First-principles data

With r²SCAN, we obtain for orthorhombic barium silicide (ε_biax = +1.5% in the (010) plane) a unit-cell parameter a of 9.177 Å, a lattice constant b of 6.681 Å, a c of 11.77 Å, a volumetric mass density of 3.562 g/cm^3, a mean nearest-neighbor separation of 2.739 Å and a minimum distance from Si to its nearest neighbors of 2.389 Å. Experimentally, BaSi2 (Pnma) has a = 8.92, b = 6.75, c = 11.57 Å (diffraction, on the paper's own axes). Experimentally, unstrained BaSi2 (orthorhombic BaSi2 type, Pnma) has a density of 3.54 g/cm³.
Calculations on MgPb3Sn2Se6 (P3m1) with PET-OMat-S (machine-learned potential) yield a ΔEf of -0.62 eV atom⁻¹.
With GGA-PBEsol, we obtain for CsAsCl6 (F-43m, #216) a calculated lowest direct band-gap energy E_dir of 0.950 eV.
Calculations on Ti5In (Cmmm, #65) with WC yield a calculated band gap of 0.00 eV.
With r²SCAN, we obtain for HfTiSi4 (F222, #22) a maximum first-shell Si–neighbour separation r_max of 3.290 Å.
With TM, we obtain for NbNi5 (F-43m) (at 1.5 GPa) a cell volume per atom of 11.5 A^3/atom.
Calculations on pentaboron nonahydride (B5H9) (I4mm, #107) with MN15-L yield a 50th-percentile optical transition energy of 10.15 eV.
Calculations on Mn5In (Cmmm, #65) with GGA-PBEsol yield a magnetization M of 0.54 Bohr magnetons per atom.
With r²SCAN+rVV10, we obtain for CrPSe4 (C2/m, #12) a ΔEf of -0.36 eV atom⁻¹.
Calculations on Ti5WFe4 (P4/mmm, #123) (at p = 4 GPa) with GGA-PBEsol yield a calculated band gap of 0.00 eV.
Calculations on Mg2GdNi9 (R-3m, #166) with PET-OMat-S (machine-learned potential) yield a cell volume per atom of 13.3 A^3/atom.
Calculations on ScTi2AsO6 (R3, #146) with r²SCAN yield a ΔEf of -2.73 eV atom⁻¹.
With PET-OMat-S (machine-learned potential), we obtain for Mo2Ag2NiAl3 (P4mm) a stiffness matrix element C44 of 60.68 GPa, a Poisson's ratio νH in the Hill approximation of 0.336, a longitudinal sound speed in the polycrystalline material of 5.299 km/s, an aggregate shear-wave velocity VS of 2.636 km/s and a θD^el of 354.9 K.
With vdW-DF-cx, we obtain for Cs4Ag2AsBi (Amm2) a directionally averaged hole effective mass (harmonic mean) of 1.265 m_e.
With GGA-PBEsol, we obtain for LaCoGe (P4/nmm, #129) (magnetic moments reversed on every other (100) plane) a cell volume per atom of 19.8 A^3/atom. Experimentally, LaCoGe (P4/nmm) has a volume of 20.60 Å³/atom (diffraction).
With GAM, we obtain for HfFeGa2 (Cmcm) a magnetization M of 0.45 Bohr magnetons per atom.
With DFT-LDA, we obtain for Pt5InGe (P4/mmm, #123) a bulk elastic modulus of 237 GPa.
Calculations on BeCN2 (I-42d, #122) with PBE0-1/3 yield a calculated band gap of 7.37 eV.
Calculations on Sr3VN3 (Cmcm) with r²SCAN yield a calculated band gap of 1.05 eV.
With DFT-LDA, we obtain for C16H10ZnN4O2 (P-1, #2) (remark: doubtful) an electron effective mass of 4.50 m_e.
With EAM (force field), we obtain for PtCoAl (P-62m, #189) a shear modulus (VRH average) of 14.38 GPa, an E_VRH of 41.80 GPa, an E − E(C2/m) of 267.9 meV per atom, a Poisson's ratio νH in the Hill approximation of 0.454, a longitudinal sound speed in the polycrystalline material of 3.903 km/s and an aggregate shear-wave velocity VS of 1.136 km/s.
With HSE, we obtain for TiTcPtAl (F-43m, #216) a calculated lowest direct band-gap energy E_dir of 0.725 eV.
With r²SCAN, we obtain for WTa2Al8 (C2/m, #12) (-1% uniaxial strain parallel to [001]) a density of states within about 0.4 eV of the Fermi energy of 0.352 states/eV per atom, a strain energy per atom of 0.841 meV per atom and a uniaxial stress (tension positive) of -1.849 GPa.
Calculations on ZnCoS2 (P-4m2, #115) with TASK yield a calculated band gap of 1.10 eV.